ZrMoTe4 [P-6m2], +3% biaxial strain in the (0001) plane by rev-vdW-DF2 → E_strained − E_unstrained 15.87 meV/atom, ⟨σ_∥⟩ (tension positive) 3.102 GPa
Ba1 Cs2 I6 Sn1 [P4/m], -1% biaxial strain in the (001) plane by HSE06@PBE → theoretical E_g^dir 2.147 eV
KLaZr2O6 [I-42m], -3.6% biaxial strain in the (001) plane by r2SCAN → volume 13 Å3/atom
Mg2 Pt1 [Fm-3m] by PBEsol → electronic density of states near the Fermi level (within about 0.2 eV) 0.288 states/eV per atom, ⟨v_F⟩ 9.793 10⁵ m/s, G_VRH 26.59 GPa, aggregate Young's modulus Y (VRH) 71.25 GPa, elastic modulus C11 117.1 GPa, elastic modulus C12 52.63 GPa
Bi4 S3 Te3 [Cm], +0.8% biaxial strain in the (100) plane by LDA → m_h* (harmonic average over directions) 0.376 mₑ
Cd2 S2 Se1 Zn1 [I-4m2], -1% biaxial strain in the (001) plane by Stillinger-Weber (force field) → lowest optical phonon frequency at Γ (imaginary shown as negative) 88.41 cm⁻¹
Al1 Ba2 O6 Sb1 [P4/mmm] by PBE → theoretical E_g^dir 0.871 eV
Hf1 Se8 Ta1 Zr2 [C2/m] by PBEsol (remark: doubtful) → electronic density of states near the Fermi level (within about 0.4 eV) 0.283 states/eV per atom
Hg2 La1 [P6/mmm], -3% biaxial strain in the (0001) plane by PBEsol → electronic density of states near the Fermi level (within about 0.2 eV) 0.797 states/eV per atom, ⟨v_F⟩ 4.819 10⁵ m/s, ⟨σ_∥⟩ (tension positive) -4.208 GPa
Zn4SnSiO8 [I-4] by PBEsol → B_0 116 GPa
Na1 Se2 Yb1 [R-3m], -1% uniaxial strain along [1-100] by PBE (remark: without LO-TO splitting) → ω_max(Γ) 184 cm⁻¹; vs expt.: unstrained Na1 Se2 Yb1 (R-3m): highest zone-centre phonon = 172.8 cm⁻¹ (single crystal, 3.3 K, Raman)
molybdenum(VI) oxide, 2D sheet by revTPSS → conduction band minimum below the vacuum level 6.5 eV
Ga4 S1 Se3 [P3m1] by PBE+D3(BJ) (remark: doubtful) → crystal density 4.814 g/cm3
Ge2 Si4 W3 [Cm], at 4 GPa by PET-OMAD-S (machine-learned potential) → volume 14 Å3/atom
Fe3B2O6 [Pnnm] by PBE+U → formation energy per atom -2.2 eV per atom
AuCdSn2 [P-3m1] by PET-OMat-S (machine-learned potential) (remark: without LO-TO splitting) → ω_max(Γ) 142 cm⁻¹
Fe1 Ir1 [R-3m], -1.5% biaxial strain in the (0001) plane by PBE → magnetic moment 0.0 μB/atom
Co5 Pd3 [Pm], -1% biaxial strain in the (100) plane by PBEsol → electronic density of states near the Fermi level (within about 0.2 eV) 0.850 states/eV per atom, near-E_F spin polarization -62.24 %, largest local spin magnetic moment μ_spin 1.810 μB, E_strained − E_unstrained 2.953 meV/atom, ⟨σ_∥⟩ (tension positive) -4.010 GPa
HfIn3N4 [Pm-3m] by GFN1-xTB (tight binding) → volume 15 Å3/atom
Ti2Mo3Ni [Cm], at 6 GPa by PBE → a 9.165 Å, lattice parameter b 2.626 Å, c-axis length 8.385 Å, crystal density 8.245 g/cm3, average nearest-neighbor distance 2.604 Å, shortest Mo–neighbor distance in the first coordination shell 2.571 Å
Al1 Ga2 N3 [Immm], -3% uniaxial strain along [100], other dimensions held by PBEsol → lowest optical phonon frequency at Γ (imaginary shown as negative) 177.7 cm⁻¹, mean electronic dielectric constant ε_∞ 6.718
Mo1 S8 W3 [Imm2], -3% biaxial strain in the (010) plane, other dimensions held by GFN1-xTB (tight binding) → E_strained − E_unstrained 23.50 meV/atom, ⟨σ_∥⟩ (tension positive) -7.788 GPa
Mo1 N8 W1 Zn6 [Pm], +1.5% biaxial strain in the (010) plane, other dimensions held by HSE06@PBE → theoretical band gap E_g 3.6 eV
Nb1 Ta1 W2 [P2/m], -0.8% biaxial strain in the (001) plane by r2SCAN → a 2.783 Å, lattice parameter b 4.517 Å, c-axis length 5.393 Å, crystal density 15.93 g/cm3, average nearest-neighbor distance 2.775 Å, shortest W–neighbor distance in the first coordination shell 2.774 Å